Computed values

BaMg2Au2 in I4/mmm, No. 139, +1.5% strain applied along the [001] axis by SCAN => volume 24.8 Å³ per atom
Ag2CO3 in P21/m, No. 11, +1.5% strain applied along the [100] axis by GGA-PBEsol => volume 12.4 Å³ per atom; vs measured: unstrained Ag2CO3 (P21/m): volume 12.57 Å³/atom (diffraction)
ordered Mg0.25Zn0.75S0.25Te0.75 in R3m, No. 160 by r²SCAN => volume 27.4 Å³ per atom
Ti3NbCu2 in P4/mmm, No. 123, (100)-plane biaxial strain: +1.2% by PET-OMat-S (machine-learned potential) => volume 15.6 Å³ per atom
α-PbO2-type GeO2 by rigid-ion Morse (force field) => volume 9.3 Å³ per atom; vs measured: GeO2 (P42/mnm): volume 9.20 Å³/atom (diffraction)
C6H5NSe3 in P21/m, No. 11, pressure: 1 GPa by r2SCAN+D3(BJ) => volume 14.0 Å³ per atom
F in R-3m, No. 166, pressure: 6 GPa by r2SCAN+D3(BJ) (remark: doubtful: two programs disagree under rVV10) => volume 10.7 Å³ per atom
Ba3Ga3Si2SbO14 in P321, No. 150 by r²SCAN => volume 14.2 Å³ per atom
HfSnPt3Se10 in P3m1 by r2SCAN+rVV10 => volume 22.9 Å³ per atom
HfTaNb2O8 in C2/m by r²SCAN => volume 12.0 Å³ per atom
β-TeO3, -2.4% strain applied along the [0001] axis by PET-OMAD-S (machine-learned potential) => volume 12.2 Å³ per atom; vs measured: unstrained TeO3 (R-3c): volume 11.35 Å³/atom (diffraction)
NiW in Pm-3m, No. 221 by SCAN+rVV10 => volume 12.9 Å³ per atom
ordered W0.6Mo0.4Ru in P4/mmm, No. 123 by MACE-MPA-0 (machine-learned potential) => volume 15.0 Å³ per atom
Li2RhGa in F-43m, No. 216, (001)-plane biaxial strain: +2.4% by HSE => volume 13.3 Å³ per atom; vs measured: unstrained Li2RhGa (F-43m): volume 13.72 Å³/atom (diffraction)
CoMoAs2 in P63/mmc, No. 194 by HSE => volume 14.5 Å³ per atom
SrCrF6 in Fm-3m, No. 225 by GGA-PBEsol => volume 18.7 Å³ per atom; vs measured: SrCrF6 (R-3m): volume 12.52 Å³/atom (diffraction)
In3GaSb4 in I-42m by PET-OMat-S (machine-learned potential) => volume 34.8 Å³ per atom
HfAg8 in I4/mmm, No. 139 by GGA-PBEsol => volume 17.1 Å³ per atom
Cu2Ga4S6IBr in P1, at 4.5 GPa by GGA-PBEsol => volume 20.2 Å³ per atom
BaNiCu2 in R3m, No. 160, (0001)-plane biaxial strain: -2% by GGA-PBEsol => volume 19.3 Å³ per atom
FrRbK2Cl4 in P2/m, No. 10 by SCAN+rVV10 => volume 34.5 Å³ per atom
LuFeNSe in P4/mmm, No. 123 by r²SCAN (remark: not the ground state) => volume 16.1 Å³ per atom
Zr3CuAs in Cmcm, No. 63 by GGA-PBEsol => volume 19.8 Å³ per atom
La2Hf2O5Se2 in I4/mmm, +1.5% biaxial strain in the (001) plane by GGA-PBEsol => volume 18.3 Å³ per atom